First-principles data

Cu2SiTeSe2 (Imm2); DFT (r2SCAN); volume 22 Å³ per atom
InGaS3 (Cmc21); rev-vdW-DF2; density 4.13 g/cm³; energy above competing phases -7 meV/atom
LiBa4CaSi8B4O28 (Cm); PBE0 (remark: the magnetic order is undecided); net magnetic moment 0.0 μB per atom
molybdenum nitride (Mo3N2) (Immm); hybrid DFT (HSE06); calculated band gap 0.0 eV
(110) Mg2Sn2Sb3P surface (C2); r2SCAN+rVV10 (remark: may be polar); surface energy 0.7 J/m²
rubidium niobium oxide (RbNbO3) (C2/m); DFT (r2SCAN); volume 17 Å³ per atom [measured: RbNbO3 (P-1): volume 17.27 Å³/atom (diffraction)]
Y-Pd compound YPd4 (Imma); DFT (r2SCAN); density 10.06 g/cm³; energy above competing phases 36 meV/atom; cohesive energy 4.78 eV/atom; states at Fermi level 0.51 per eV per atom
ordered Mg0.75Zn0.25O (Cm), Zn_i; the study of a defect in DD-RSH-CAM (with r2SCAN's lattice and size correction); defect's donor level by DD-RSH-CAM, below the conduction-band bottom 1.33 eV; defect's deepest level by DD-RSH-CAM, from the nearer band edge 1.33 eV
magnesium zinc telluride (Mg2ZnTe3) (Cc), neutral V_Mg; DFT (r2SCAN); change of the net moment by a vacancy 0.00 μB
Ba16YZr7O32 (P4/mmm); r2SCAN0 (remark: the magnetic order is undecided); largest atomic moment 0.47 μB; magnetisation 0.01 T
Rb3Pt4Tl4 (I-43m), (310) surface; RPBE; surface energy 0.2 J/m²
ordered In0.2Ga0.8Sb (R3m), Cr_In; the study of a defect (r2SCAN+rVV10, against HSE06's band edges); defect's formation energy in mid-gap, under the growth that favours it 0.99 eV
Nb2ReB2 (P4/mbm), (201) surface; the study of adsorption in HSE06 (starting from r2SCAN's structures); adsorption energy of H by HSE06 -1.19 eV; adsorption energy of N by HSE06 -1.57 eV; adsorption energy of H less that of N by HSE06 0.377 eV
magnesium cadmium telluride (Mg2CdTe3) (Cc); r2SCANh; calculated least direct gap 2.89 eV; calculated band gap with spin-orbit coupling 2.62 eV; density 4.41 g/cm³; energy above competing phases 3 meV/atom
La3Pd2Al9 (Immm); DFT (r2SCAN); shear modulus 52 GPa; Young's modulus 128 GPa
titanium niobium silicide (Ti2NbSi2) (P4/mbm); DFT (PBEsol); mean surface energy of the equilibrium shape 2.452 J/m²; share of the equilibrium shape on its main form of face 51 %; flatness of the equilibrium shape 1.06; elongation of the equilibrium shape 1; sphericity of the equilibrium shape 0.96; formation energy of a 5 nm particle -0.533 eV per atom